DFT results

K2TlBi2F10 [P21/c] by G0W0 from HSE06 → lowest direct QP gap from one-shot GW starting from HSE06 5.08 eV, difference between the lowest direct and fundamental band gaps (E_dir − E_g) from G₀W₀ on top of HSE06 0.12 eV
Ga2S3 [Cmc2_1] by r2SCAN+rVV10 → formation energy per atom -0.8 eV per atom [experiment: Ga2S3 (Cc): formation enthalpy -516 kJ/mol (298 K, thermochemical tables)]
ordered Ba0.5Ca0.5B2C2 [P4/mbm] by the RPA on formation and cohesion (on r2SCAN's orbitals) → RPA atomization energy per atom 5.77 eV per atom, E_f (RPA) -0.36 eV per atom
Hf3Cr3Si3H2 [Pmmn] by DFT (r2SCAN) → K_0 141 GPa
BiPO4 [P213] by hybrid DFT (HSE06) → theoretical minimum vertical gap between the valence and conduction bands 6.20 eV, theoretical band gap with SOC 5.11 eV [experiment: BiPO4 (P21/c): band gap 4.49 eV (powder, diffuse reflectance)]
CuHgSbSe3 [P2_13] by r2SCAN+rVV10 → ρ 6.18 g cm⁻³, cohesive energy E_c 2.78 eV per atom
Bi2GeS5 [Pbca] by r2SCAN+rVV10 → formation energy per atom -0.4 eV per atom
SrCaWO5 [P212121] by DFT (r2SCAN) → ρ 5.70 g cm⁻³, cohesive energy E_c 6.24 eV per atom
BaFe4O7 [Pmmn] by r2SCAN+U → modulus of rigidity (G) 37 GPa, E 101 GPa
AlSiCN [P3m1] by DFT (r2SCAN) → net spin moment 0.0 μB/atom
Rh4SbTe3 [P-6m2] by DFT (r2SCAN) → formation energy per atom -0.4 eV per atom
Ni2MnTe2 [P-3m1] by DFT (r2SCAN) → ρ 7.33 g cm⁻³, decomposition energy ΔE_d (compound minus competing phases) 227 meV/atom, cohesive energy E_c 3.51 eV per atom, D(E_F) 0.61 per eV per atom
Sc2NbO5 [Pmmn] by DFT (r2SCAN) → volume per atom 11 Å³/atom
Al2Sb3F15 [R3] by hybrid DFT (HSE06) → theoretical minimum vertical gap between the valence and conduction bands 6.40 eV, theoretical band gap with SOC 6.34 eV
Si3As2S3 [P-1] by r2SCAN+rVV10 → ρ 2.91 g cm⁻³, decomposition energy ΔE_d (compound minus competing phases) 49 meV/atom, cohesive energy E_c 4.15 eV per atom
Y4B3 [Pmmm] by DFT (r2SCAN) (remark: the magnetic order is undecided) → largest local moment 0.44 μ_B, μ_0M_s 0.01 T, Fermi-level spin polarization magnitude 2 %, min(E_non-FM) − E_FM -2 meV per magnetic atom
V6ZnSn [P4/mmm] by DFT (r2SCAN) → largest local moment 1.90 μ_B, μ_0M_s 0.00 T, min(E_non-FM) − E_FM -233 meV per magnetic atom
BaScCo3 [P3m1] by DFT (r2SCAN) → volume per atom 25 Å³/atom
CdBeSe2 [Pna2_1] by r2SCAN+rVV10 → modulus of rigidity (G) 29 GPa, E 75 GPa
Rb2PdCr2Te4 [Fddd] by hybrid DFT (HSE06) → theoretical bandgap 1.3 eV
Cu5Al3F24 [C2/m] by r2SCAN+U → modulus of rigidity (G) 48 GPa, E 118 GPa
alpha-MnMoO4 [C2/m] by DFT (r2SCAN) → net spin moment 0.0 μB/atom
ordered AgAlTe1.5S0.5 [C2] by r2SCAN+rVV10 → formation energy per atom -0.5 eV per atom
Mn9FeZnAl4B10 [Amm2] by DFT (r2SCAN) → ρ 5.76 g cm⁻³, decomposition energy ΔE_d (compound minus competing phases) 27 meV/atom, cohesive energy E_c 4.82 eV per atom, D(E_F) 0.36 per eV per atom
ZrNb2O6 [P4_2/mnm] by hybrid DFT (HSE06) → net spin moment 0.0 μB/atom
CoPd7Ga4 [P21/m] by DFT (r2SCAN) → largest local moment 1.74 μ_B, μ_0M_s 0.00 T, Fermi-level spin polarization magnitude 0.00 %, min(E_non-FM) − E_FM -53 meV per magnetic atom
LaY2H6 [I4/mmm] by r2SCAN, harmonic → r2SCAN-calculated lowest optical vibrational frequency at Γ (minus sign for imaginary modes) 120 cm-1, largest vibrational wavenumber at the Brillouin-zone centre (r2SCAN, LO shift omitted) 1094 cm-1, lowest cell-doubling phonon frequency (r2SCAN, negative if imaginary) 69 cm-1, largest-magnitude imaginary frequency in the r2SCAN phonon spectrum (shown as negative, 0 if none) 0 cm-1, highest lattice vibrational frequency from the r2SCAN meta-GGA 1131 cm-1, r2SCAN phonon frequency averaged over all modes 690 cm-1
TlCu3O4 [Fm-3m] by r2SCAN+U → formation energy per atom -0.7 eV per atom
BaMgSn2Se6 [C2/c] by DFT (r2SCAN) → formation energy per atom -1.0 eV per atom
Sr4CoPd3 [Amm2] by DFT (r2SCAN) → net spin moment 0.2 μB/atom
MgSO3·5H2O [P-1] by r2SCAN+rVV10 → K_0 31 GPa
ScNi (211) surface [Pm-3m], spin-restricted by DFT (r2SCAN) → work function φ 3.3 eV